Computed values

ordered In₀.₈Al₀.₂As (I4̄m2, no. 119), Mg-for-In substitution (MgIn) (site 1 of 2), 12.5% Mg
functional: PBE+D3(BJ)
calculated electronic gap between occupied and empty levels: 0.000 eV

ZnGa2S4 (I-42m), (101) surface, 4.6 Å film
functional: GGA-PBEsol
surface energy γ: 0.61 J m⁻²

TiVO4 (P-421m), (100) surface, 4.6 Å film
functional: MACE-MPA-0 (machine-learned potential)
surface energy γ: 0.67 J m⁻²

cubic indium phosphide (F4̄3m, no. 216)
functional: Vashishta (force field)
mean atomic volume: 25.3 A^3/atom
expt.: volume 25.27 Å³/atom (diffraction)

MnFeNi2 (Pmmm)
functional: SevenNet-0 (machine-learned potential)
remark: not the ground state; without LO-TO splitting
maximum zone-center phonon frequency (no LO-TO splitting): 260 1/cm

scandium gallium nitride (Sc₅GaN₆) (P6̄2m, no. 189)
functional: GGA-PBEsol
hole effective mass (harmonic mean over directions): 0.374 mₑ
arithmetic mean of the Voigt and Reuss shear moduli: 69.52 GPa
polycrystalline Young's modulus (Hill): 183.9 GPa
frequency of the highest optical mode at Γ in the computed cell: 638.6 1/cm
νH: 0.323
longitudinal wave velocity of the polycrystalline aggregate: 8.049 km s⁻¹

cadmium cobalt fluoride (CdCoF₄) (Cmmm, no. 65), (010) surface plane, 13.9 Å film
functional: GGA-PBEsol
net spin moment: 0.50 μB per atom

tin platinum sulfide (SnPtS₄) (P2/m, no. 10), two-dimensional (2D) nanosheet, 1 layer
functional: WC
ionisation energy: 6.07 eV